Simulation summary

rock-salt BaO in Fm-3m
functional: GGA-PBEsol
mean electron mass: 0.49 m_e
lab value: BaO (phase not stated): electron mass = 0.59 m_e (600 K, Hall mobility)

PtReS3Se in P3m1, trigonal
functional: GGA-PBE
density of states within about 0.2 eV of the Fermi level: 0.893 states/eV per atom

Be2ZnBr6 in C222
functional: r²SCAN
mean electron mass: 0.47 m_e

hcp In in P63/mmc
functional: GGA-PBEsol
bulk modulus: 43 GPa
lab value: In (I4/mmm): bulk modulus = 39.6 GPa (isothermal)

B1 YAs
functional: LDA
volume: 23 Å³/atom
lab value: volume = 24.21 Å³/atom (diffraction)

PdAg2Sn in Fm-3m, on the lattice of PdNi2Sn
functional: GGA-PBEsol
density of states within about 0.2 eV of the Fermi level: 0.262 states/eV per atom
mean Fermi velocity: 12.25 10⁵ m/s

CdZn3S2Te2 in Cmm2, +1.5% uniaxial strain along [001]
functional: GGA-PBE
mean electron mass: 0.09 m_e

Mg3Cd2O5 in I4/mmm, tetragonal
functional: vdW-DF-cx
volume: 11 Å³/atom

simple cubic Ge in Pm-3m, cubic
functional: GGA-PBE
density of states within about 0.2 eV of the Fermi level: 0.482 states/eV per atom
mean Fermi velocity: 13.89 10⁵ m/s

CsCl-type CsAu, [001] axis strained uniaxially by -2.4%
functional: r2SCAN+D3(BJ)
remark: doubtful
mean electron mass: 0.25 m_e

tetrataenite (NiFe), biaxially strained by +1% in the (001) plane, cell otherwise fixed
functional: GGA-PBE
density of states within about 0.2 eV of the Fermi level: 0.653 states/eV per atom
mean Fermi velocity: 4.451 10⁵ m/s
spin polarisation near the Fermi level: -49.73 %
largest spin moment on one atom: 2.672 μB
energy relative to the unstrained cell: 2.733 meV/atom
mean in-plane stress, positive in tension: 4.146 GPa
lab value: unstrained Fe0.5Ni0.5 (alloy, Fm-3m): ordered moment = 2.6 μB (for Fe, neutron diffraction and magnetometry)

Sn2Sc2SeTe4 in Cm, monoclinic
functional: GGA-PBEsol
energy of formation: -0.8 eV/atom

Ni2H in R-3m, spins ferromagnetic
functional: GGA-PBE
volume: 8 Å³/atom

Sr2TiSnO6 in I4/m, tetragonal, +2.4% (001) biaxial strain
functional: HSE
calculated smallest direct gap: 4.294 eV

Si3Ge2Sn in P3m1, trigonal
functional: GFN1-xTB (tight binding)
elastic constant C44: 24.80 GPa
Poisson's ratio (Hill average): 0.325
Vickers hardness (empirical estimate): 4.032 GPa
longitudinal speed of sound in a polycrystal: 5.098 km/s
transverse speed of sound in a polycrystal: 2.594 km/s
elastic Debye temperature: 298.9 K

ScCu2 in I4/mmm, tetragonal, at a pressure of 5 GPa
functional: RPBE
remark: without LO-TO splitting
top optical phonon: 275 cm-1